Measurements on Ag7AsS6 (P213) find a = 10.475 Å (diffraction). Within BEEF-vdW, argyrodite-type Ag7AsS6 is found to have an a of 10.762 Å.
L10 PtHg was studied in HSEsol, where its ΔH_f equals -0.2 eV atom⁻¹.
Within GGA-PBEsol, D03 Fe3Ga is found to have an orientation-averaged shear modulus G of 75.1 GPa, a polycrystalline elastic modulus E of 201 GPa, an aggregate Poisson's ratio of 0.337, a C11 of 238 GPa, a C12 of 190 GPa and a C13 of 190 GPa.
Within vdW-DF2, LaFe4Sb12 (Im-3, #204) is found to have a magnetic moment of 0.1 μB/atom.
Measurements on Na2MoO4 (Fd-3m) find a formation enthalpy of -368 kcal/mol (298 K). Within GGA-PBEsol, alpha-disodium molybdate is found to have a ΔH_f of -2.1 eV atom⁻¹.
Experiment gives KO2 (I4/mmm) a = 4.033, c = 6.699 Å (tetragonal). tetragonal potassium hyperoxide was studied in optB88-vdW, where its a equals 3.857 Å and its lattice constant c equals 6.656 Å.
Measurements on TiRh3 (Pm-3m) find a = 3.823 Å (L1_2). Within r²SCAN, TiRh3 (Pm-3m, #221) is found to have an a of 3.821 Å.
CaSnSiO5 (C2/c) was studied in r2SCAN, corrected for spin-orbit coupling, where its ΔH_f equals -2.7 eV atom⁻¹.
In experiments on Zr3N4 (I-43d), the band gap is 1.6 eV (cubic Th3P4 type, direct; spectroscopy combined with theory, soft X-ray spectroscopy). cubic trizirconium tetranitride (at the r2SCAN geometry) was studied in DD-RSH-CAM with spin-orbit coupling, where its calculated E_g (direct) equals 1.41 eV.
Experiment gives SmScO3 (Pnma) a refractive index of 2.07 (film, ellipsometry at 400 nm). SmScO3 (Pnma) (on the r2SCAN+rVV10 structure) was studied in r²SCAN (remark: of the electrons alone, at long wavelengths), where its refractive index equals 2.12 and its Δn equals 0.0568.
CsYHgSe3 (Cmcm, #63) was studied in revPBE+D3, where its ΔH_f equals -1.2 eV atom⁻¹.
Measurements on KBO2 (R-3c) find a volume of 14.37 Å³/atom (diffraction). potassium metaborate (R-3c, #167) was studied in HSEsol, where its V/N equals 14 Å3/atom.